According to PBEsol, Ag5Ga3 in C2/m has a density of states within about 0.2 eV of the Fermi level of 0.270 states/eV per atom.
At the LDA level, NpIr2 in Fd-3m shows a density of states within about 0.2 eV of the Fermi level of 2.373 states/eV per atom, a spin polarisation near the Fermi level of 59.34 % and a largest spin moment on one atom of 3.119 μB. Measurements on NpIr2 (Fd-3m) find an ordered moment of 0.6 μB (polycrystal, for Np, 237Np Mössbauer hyperfine field).
At the PBEsol level, NbPdAg in I4mm (on the lattice of ZrPdAg) (remark: doubtful: the average over energy may be far from the value at the Fermi level itself, and can even change the other way) shows a density of states within about 0.2 eV of the Fermi level of 0.657 states/eV per atom.
At the r2SCAN level, Fe<sub>3</sub>CoPt<sub>4</sub> in C2/m shows a density of states within about 0.2 eV of the Fermi level of 0.483 states/eV per atom, a spin polarisation near the Fermi level of -40.08 % and a largest spin moment on one atom of 3.257 μB.
According to PBEsol, RuCo<sub>4</sub>NiPt<sub>2</sub> in R-3m has a density of states within about 0.2 eV of the Fermi level of 1.798 states/eV per atom, a spin polarisation near the Fermi level of -49.01 % and a largest spin moment on one atom of 1.785 μB.
At the HSE06 level, EuCu2Ga2 in P4/nmm shows a density of states within about 0.2 eV of the Fermi level of 0.440 states/eV per atom, a spin polarisation near the Fermi level of -1.05 % and a largest spin moment on one atom of 6.968 μB.
At the v2-sregTM level, Sn3S4Te2 in P3m1 (on the lattice of Zr3S4Te2) shows a density of states within about 0.2 eV of the Fermi level of 0.249 states/eV per atom.
At the r2SCAN level, TiTa<sub>5</sub>Ge<sub>3</sub> in R3 (-0.8% biaxial strain in the (0001) plane) shows a density of states within about 0.2 eV of the Fermi level of 0.416 states/eV per atom, an energy relative to the unstrained cell of 1.092 meV/atom and a mean in-plane stress, positive in tension of -1.326 GPa.
According to r²SCAN+D3(BJ), Sc5SbTe4 in Immm has a density of states within about 0.2 eV of the Fermi level of 0.649 states/eV per atom.
According to HSE06, Ni<sub>5</sub>CuGe<sub>2</sub> in R-3m has a density of states within about 0.2 eV of the Fermi level of 0.419 states/eV per atom.
According to r2SCAN, Cu3AuSn6 in R-3m has a density of states within about 0.2 eV of the Fermi level of 0.389 states/eV per atom.
At the PBEsol level, RhAuCu<sub>4</sub> in Pmmm (+3% biaxial strain in the (001) plane, other dimensions held) shows a density of states within about 0.2 eV of the Fermi level of 0.785 states/eV per atom, an energy relative to the unstrained cell of 24.80 meV/atom and a mean in-plane stress, positive in tension of 9.536 GPa.
According to optB86b-vdW+SOC, NbPt<sub>2</sub>Co in P4/mmm has a density of states within about 0.2 eV of the Fermi level of 0.440 states/eV per atom.
According to WC, Hf<sub>2</sub>C in P-3m1 has a density of states within about 0.2 eV of the Fermi level of 0.682 states/eV per atom and a mean Fermi velocity of 3.313 10⁵ m/s.
According to HSE06, Zr<sub>6</sub>AgAu in Pm-3 has a density of states within about 0.2 eV of the Fermi level of 0.668 states/eV per atom.
According to SCAN, C54 TiSi2 in Fddd (+0.75% shear strain between [100] and [001]) has a density of states within about 0.2 eV of the Fermi level of 0.348 states/eV per atom.
At the MGGAC level, Zr<sub>2</sub>YSe<sub>4</sub> in P2/m shows a density of states within about 0.2 eV of the Fermi level of 0.534 states/eV per atom.
At the LAK level, PbZnTe<sub>2</sub> in P4/mmm shows a density of states within about 0.2 eV of the Fermi level of 0.288 states/eV per atom.
At the r²SCAN+SOC level, VCo<sub>4</sub>Ga<sub>3</sub> in I4/mmm shows a density of states within about 0.2 eV of the Fermi level of 0.339 states/eV per atom, a largest spin moment on one atom of 0.783 μB and a largest orbital moment on one atom, in size of 0.017 μB.
According to LDA+SOC, BaIrGeO<sub>6</sub> in P312 has a density of states within about 0.2 eV of the Fermi level of 0.600 states/eV per atom, a largest spin moment on one atom of 0.313 μB and a largest orbital moment on one atom, in size of 0.111 μB.
At the LDA level, Y<sub>3</sub>Pt<sub>2</sub>AuIn<sub>3</sub> in P-62m shows a density of states within about 0.2 eV of the Fermi level of 0.534 states/eV per atom.
According to r²SCAN+SOC, HfTiNbSn in P4mm (-0.8% biaxial strain in the (001) plane) has a density of states within about 0.2 eV of the Fermi level of 0.655 states/eV per atom, a mean Fermi velocity of 3.957 10⁵ m/s, an energy relative to the unstrained cell of 1.616 meV/atom and a mean in-plane stress, positive in tension of -1.617 GPa.
According to MS-PBEl, Ti6RuRh in I4/mmm has a density of states within about 0.2 eV of the Fermi level of 1.173 states/eV per atom.
At the AM05 level, Ti<sub>4</sub>Mn<sub>3</sub>Rh in P4/mmm (-1.5% uniaxial strain along [110]) shows a density of states within about 0.2 eV of the Fermi level of 0.861 states/eV per atom.